Computed values

Within r2SCAN+rVV10, Sc4HfNbCo6 (I4/mmm) is found to have a magnetization M of 0.3 μB/atom.

Within HISS, ZrMo2O8 (C2/c) (-2% uniaxial strain along [100]) is found to have a theoretical bandgap energy of 5.1 eV.

ordered In0.75Ga0.25Sb (I-42m) was studied in PBE0-1/3, where its mean atomic volume equals 33 Å3/atom.

Within LDA, YTi3Al8 (R3m) is found to have a N(E) within ~0.4 eV of EF of 0.514 states/eV per atom.

BaMgB2O5 (C2) ((100)-plane biaxial strain: +0.5%) was studied in PBEsol+D3(BJ), where its theoretical bandgap energy equals 4.3 eV.

HfTa3Nb4 (P4/mmm) was studied in r²SCAN, where its formation energy per atom equals 0.0 eV atom⁻¹.

Within HSE, 2H-tungsten diselenide is found to have a theoretical minimum direct band gap of 1.944 eV. In experiments on it, the smallest direct gap is 1.73 eV (2H).

Within HSE12, MgGaAlSeS2Te (P1) ((001)-plane biaxial strain: -0.8%) is found to have a theoretical bandgap energy of 3.3 eV.

Within PET-OMAD-S (machine-learned potential), rhodium silicide (RhSi) (P2_1/c) is found to have a mean atomic volume of 13 Å3/atom. In experiments on it, the volume is 13.04 Å³/atom (diffraction).

Within LDA, Y2NiMg (P4/mmm) (remark: without LO-TO splitting) is found to have a highest phonon wavenumber at q = 0 (without LO–TO splitting) of 223 1/cm.

Within r²SCAN, LiInS2 (I4/mcm) is found to have an orientationally averaged effective hole mass (harmonic average) of 0.734 m0.

Within GGA-PBEsol, W2P (I4/mcm) is found to have a lowest optical phonon frequency at Γ (imaginary shown as negative) of 101.3 1/cm.